First-principles data

Formula  Symmetry  Case  Theory  Remark  Result  experiment
VCr2Si6  I4/mmm, tetragonal  -  r²SCAN  -  G 171 GPa; tensile modulus 401 GPa  -
CaCrO2  P4/mmm  -  HSE06  -  E_form -2.48 eV per atom  -
LiSrSeF  P4/nmm, tetragonal  -  HSE06  -  calculated smallest direct gap 4.10 eV; crystallographic density D_x 4.18 g/cc; formation energy with respect to competing phases 42 meV per atom  -
TlNiCl3  Pm-3m, cubic  -  r2SCAN+U+rVV10  -  formation energy with respect to competing phases 34 meV per atom  -
YZn3N3  P6_3/mmc, hexagonal  -  HSE06  -  calculated smallest direct gap 1.77 eV; crystallographic density D_x 6.29 g/cc; formation energy with respect to competing phases 19 meV per atom  -
CaZn  Cmcm, orthorhombic  -  PBE  -  E_form -0.25 eV per atom  -
HgMnZrF6  F-43m, cubic  -  r2SCAN+U  -  magnetization M 0.00 μB per atom  -
PdIn2Te4  I4/m, tetragonal  -  r²SCAN  -  calculated bandgap energy 1.31 eV  -
HgHf(BO3)2  P1  -  r2SCANh  -  E_form -2.42 eV per atom  -
SrZnBiH  P3m1, trigonal  -  HSE06  -  calculated bandgap energy 1.07 eV  -
Mo3S4  Fmm2, orthorhombic  spin-unpolarized  r²SCAN  -  E_form -0.71 eV per atom  -
RbCu4As2  R-3m, rhombohedral  spin-unpolarized  r²SCAN  -  cell volume per atom 18.6 Å^3/atom  -
MnV3N4  Pm-3m, cubic  -  r²SCAN  the magnetic order is undecided  magnetization M 0.00 μB per atom  -
γ-lithium metaborate  -  -  GW (G0W0@r2SCAN)  -  calculated bandgap energy 10.83 eV  LiBO2 (P21/c): optical gap 7.56 eV (vacuum-UV transmission cutoff)
strontium tungsten oxide  P6_422, hexagonal  -  PBE  -  E_form -2.62 eV per atom  SrWO4 (I41/a): formation enthalpy -1621.3 kJ/mol, or -2.8006 eV/atom (298 K)
CaBeC  P6_3/mmc, hexagonal  -  r²SCAN  -  G 83.9 GPa; tensile modulus 200 GPa  -
K3SiF7  P4/mbm  -  r²SCAN  -  calculated smallest direct gap 7.16 eV  -
Rb2CrHfO4  P2/m  -  r²SCAN  -  maximum on-site magnetic moment 3.06 μB; volume magnetization μ_0M 0.00 T; FM stabilisation energy against the most favourable competing order -9 meV per magnetic atom  -
CsCuFeF6  P2_1, monoclinic  -  r2SCAN+rVV10  -  E_form -2.54 eV per atom  -
NiAs-type manganese bismuthide  -  transition: Curie  PBE force theorem  -  Curie–Weiss temperature from the magnetic force theorem 684 K; magnon bandwidth W (force theorem) 122 meV; force-theorem spin wave stiffness coefficient 573 meV Å²  -
Nb2WB6  P6/mmm, hexagonal  -  r²SCAN  -  magnetization M 0.00 μB per atom  -
sulvanite-type Cu3NbTe4  -  -  HSEsol  -  calculated smallest direct gap 2.04 eV; calculated band gap with SOC 1.44 eV; crystallographic density D_x 6.39 g/cc; formation energy with respect to competing phases -68 meV per atom  -
Li2Be(CO3)2  P1, triclinic  -  HSE06  -  magnetization M 0.00 μB per atom  -
Sr2Gd2O5  R-3m  -  r²SCAN  -  maximum on-site magnetic moment 6.83 μB; volume magnetization μ_0M 0.00 T; FM stabilisation energy against the most favourable competing order -4 meV per magnetic atom  -
Be2FeAlO4  P-3m1, trigonal  -  r2SCAN+U  -  E_form -2.66 eV per atom  -
Lu2MgSe4  P4_122, tetragonal  -  r2SCAN+rVV10  -  G 33.7 GPa; tensile modulus 83.3 GPa  -
VRh2Al2  P4mm  -  r²SCAN  -  crystallographic density D_x 7.70 g/cc; cohesion energy 5.44 eV per atom; electronic DOS g(E_F) 0.286 per eV per atom  -
CaIn2Te4  I-4, tetragonal  -  r2SCAN+rVV10  -  E_form -0.76 eV per atom  -
La2Y2Sc2O9  C2/m, monoclinic  -  PBE  -  E_form -3.45 eV per atom  -
MgTi2TaN5  Cm  -  r²SCAN  -  cell volume per atom 10.9 Å^3/atom  -
Mg2ScAlS5  P-3m1  -  r²SCAN  -  E_form -1.68 eV per atom  -
BaFe2N3  Cmc21  -  r²SCAN  the magnetic order is undecided  magnetization M 0.17 μB per atom  -